First-principles data

Calculations on cubic PbTiO₃ with mBJ (remark: doubtful) yield a CBM effective mass of 0.86 m_0.
Calculations on Li5Sb (R32) with revPBE yield a density of states within about 0.2 eV of the Fermi energy of 0.396 states/eV per atom.
Calculations on AgGaSeTe (P3m1) (under uniaxial strain of -0.8% in the [0001] direction) with PBEsol yield a density of states within about 0.2 eV of the Fermi energy of 0.364 states/eV per atom, a ⟨v_F⟩ of 6.441 10⁵ m/s and a uniaxial stress (tension positive) of -0.510 GPa.
Calculations on the lanthanum chromium oxide La₂CrO₆ (I4̄2m) with PBEsol (remark: doubtful) yield a reciprocal of the direction-averaged inverse hole effective mass of 2.490 m_0.
With r²SCAN, we obtain for Pb2GeSi5 (Cm) a cell parameter a of 8.168 Å, a lattice parameter b of 8.270 Å, a unit-cell parameter c of 5.834 Å, a mass density of 5.288 g/cm3, an avg. NN distance r_NN of 2.469 Å and a lattice parameter β (conventional cell) of 90.55 degrees.
Calculations on the zirconium selenide ZrSe₂ (I4₁/amd) with r²SCAN+rVV10 (remark: doubtful: it includes the strain energy of another functional's geometry) yield a total-energy difference E − E_P21/c of 58.48 meV/atom.
Calculations on GeIn₂Te₄ (R3m) with rev-vdW-DF2 yield a volume of 30.0 Å3/atom.
Calculations on Ti₂InN MAX phase with PBEsol yield a volume of 14.0 Å3/atom.
With LDA, we obtain for B2 CoFe a Debye temperature from elastic constants of 503.4 K.
Calculations on a freestanding sheet of Ga₂SeS (+1% in-plane biaxial strain) with PBE yield an avg. NN distance r_NN of 2.405 Å, a geometric thickness (center to center of the outermost atoms) of 4.884 Å, a shortest Se nearest-neighbour distance of 2.489 Å and a longest Se–neighbour distance in the first coordination sphere of 2.502 Å.
Calculations on Sc₂AlBN₄ (Cm) with rev-vdW-DF2 (remark: doubtful: it includes the strain energy of another functional's geometry) yield a ΔE_f of -1.35 eV atom⁻¹.
With RPBE, we obtain for Li₈Te₃O (Pm3̄m) a softest optical mode frequency at q = 0 (negative if unstable) of -154.8 1/cm.
With mBJ, we obtain for the barium lanthanum ruthenium oxide Ba₂LaRuO₆ (C2/m) a largest local spin magnetic moment μ_spin of 2.123 Bohr magnetons. In the lab, it shows an ordered moment of 1.96 μB (for Ru, give or take 0.1, by neutron diffraction).
With MACE-MPA-0 (machine-learned potential), we obtain for W₃GeSi₅ (Fmm2) (under uniaxial strain of -3% in the [001] direction, other dimensions fixed) a strain-induced change in total energy of 25.50 meV/atom and a uniaxial stress (tension positive) of -20.50 GPa.
Calculations on Co3Cu (C2/m) with PBE yield a ΔE_f of 0.10 eV atom⁻¹.
Calculations on NaAuSe (P4/nmm) with WC yield a softest optical mode frequency at q = 0 (negative if unstable) of -66.95 1/cm.
Calculations on a freestanding sheet of zirconium sulfide ZrS₂ with HSEsol yield a CBM depth below vacuum of 5.12 eV.
Calculations on a freestanding sheet of vanadium platinum sulfide VPt₂S₆ (in the VPt₂Se₆ lattice) with PBE yield a net spin moment of 0.11 μ_B/atom.
Calculations on Sn₃Ge₃N₈ (Pm) (biaxially strained by +2% in the (001) plane) with PET-MAD-S 1.6 (machine-learned potential) yield a volume of 14.7 Å3/atom.
Calculations on the barium manganese hafnium oxide BaMn₂HfO₆ (R3) with PBEsol yield a CBM effective mass of 2.65 m_0.
Calculations on Pb4SSe2Te (Cm) with GLLB-SC (remark: doubtful) yield a reciprocal of the direction-averaged inverse hole effective mass of 0.142 m_0.
Calculations on Li2CdPd (Fm-3m) with PBEsol (remark: doubtful) yield a ⟨v_F⟩ of 8.809 10⁵ m/s.
Calculations on wurtzite InP (P63mc) with PBE+D3(BJ) yield an elastic modulus C33 of 127.3 GPa and an elastic modulus C44 of 25.11 GPa.
Calculations on 2H-WS₂ (P6₃/mmc) with AM05 (remark: doubtful: it includes the strain energy of another functional's geometry) yield a total-energy difference E − E_R3̄m of -295.9 meV/atom.